Simulation summary

Q: What does r²SCAN give for Ni3ZnGa2 [P6/mmm]?
A: The magnetic moment is 0.00 μB/atom.

Task: estimate the r²SCAN result for monoclinic KMg2PTe [No. 12].
Answer: density 2.88 g/cm³, energy above competing phases 48 meV/atom and cohesive energy 2.97 eV/atom

Q: What does r²SCAN give for hexagonal Zr2CN [No. 194]?
A: The volume is 12.8 Å³/atom.

Task: estimate the r²SCAN result for hexagonal Mo15S19 [No. 176].
Answer: density 4.81 g/cm³, energy above competing phases 73 meV/atom, cohesive energy 4.88 eV/atom and states at Fermi level 0.52 per eV per atom

Q: What does r²SCAN give for the (001) orthorhombic LaSc4O6 surface [No. 63]?
A: The surface energy is 1.26 J/m2.

When Pr2Si2O7 (P21/c) is measured, the volume is 13.87 Å³/atom (diffraction).
Task: estimate the HSE result for triclinic praseodymium disilicate [No. 2].
Answer: volume 13.2 Å³/atom

Experimentally, Mg0.5Zn0.5O (alloy) has a band gap of 4.5 eV (film).
Task: estimate the HSE result for MgZnO2 [R-3m].
Answer: computed band gap 4.47 eV

Task: estimate the r²SCAN result for the (210) elpasolite Rb2NaGaF6 surface.
Answer: surface energy 0.59 J/m2